GW (G0W0 from PBE) predicts that half-Heusler ScPtSb in F-43m has a calculated band gap of 0.82 eV. LDA gives AlIn2AsSb2 in I-4m2 (remark: doubtful: the gap is so narrow that the bands may be crossed or inverted) a calculated band gap of 0.10 eV. PBEsol gives alpha-Si3N4 in P31c (-2% biaxial strain in the (0001) plane) a calculated band gap of 4.88 eV. In the lab, unstrained Si3N4 (P31c) shows an optical gap of 5.6 eV (powder, diffuse reflectance edge). HSEsol gives α-cristobalite GeO2 in P41212 a calculated band gap of 5.06 eV. In the lab, GeO2 (rutile, P42/mnm) shows an optical gap of 5.35 eV (direct-allowed transition). B3LYP predicts that AlN has a calculated band gap of 6.01 eV. Experimentally, it has a band gap of 6.2 eV (2H, 300 K). HSEsol gives Li3SrAlTe4 in P-43m a calculated band gap of 2.15 eV. PBEsol predicts that Al3GaN4 in P-43m (+5.4% shear strain between [001] and [110]) has a calculated band gap of 3.00 eV. In experiments on Al0.75Ga0.25N (alloy, wurtzite, P63mc), the band gap is 5.25 eV (film, 300 K, deep-UV photoluminescence). PW91 predicts that TiHfPb2O6 in P4mm (at 15 GPa) has a calculated band gap of 1.72 eV. PBE0 gives AgNa3O3 in P4_2/mnm (on the lattice of Na3CuO3) a calculated band gap of 3.83 eV. rev-vdW-DF2 predicts that NbO2 in R-3m has a calculated band gap of 0.00 eV. Measurements on NbO2 (I41/a) find a band gap of 0.88 eV. HSE06@PBE gives Al4TeSe2S in P3m1 (on the lattice of Ga4TeSe2S) a calculated band gap of 1.48 eV. HSE06 gives AlGa3As4 in Pm a calculated band gap of 1.24 eV. In the lab, Ga0.75Al0.25As (alloy, F-43m) shows a band gap of 1.81 eV (film, 300 K, direct, reflectivity). LDA gives ZrTiO4 in C2/m (-1.5% biaxial strain in the (001) plane) a calculated band gap of 2.64 eV. In the lab, unstrained ZrTiO4 (alloy, Pbcn) shows a band gap of 3.65 eV (diffuse reflectance at room temperature). LDA gives AlB3N4 in Pmm2 a calculated band gap of 2.86 eV. PBE gives Ga2La in P6/mmm a calculated band gap of 0.00 eV. In experiments on it, the band gap is 0 eV (a metal, no gap). HSE06@PBE gives HInO2 in Pmn21 a calculated band gap of 3.58 eV. In experiments on it, the optical gap is 3.7 eV (at an unstated temperature, by diffuse reflectance, on a powder). HSE06 predicts that BiSbSe3 in C2 has a calculated band gap of 0.86 eV. PBE0@PBE predicts that a sheet of SnBiSbTe4 (-1.5% biaxial strain in its plane) has a calculated band gap of 1.44 eV. vdW-DF-cx predicts that Cd4P6ICl in C2 has a calculated band gap of 1.11 eV. PBE+D3 predicts that Sn2SSe3 in P-3m1 (at 0.5 GPa) has a calculated band gap of 0.68 eV. r²SCAN gives Al4AsP3 in P-43m a calculated band gap of 1.62 eV. PBE0 gives MnNa3CPO7 in P2_1/m a calculated band gap of 5.19 eV. GW (G0W0 from PBE) gives SnSiC2 in P6_3mc a calculated band gap of 2.20 eV. PBEsol gives Fe3Mn in Pmm2 (-0.8% biaxial strain in the (010) plane) a calculated band gap of 0.00 eV.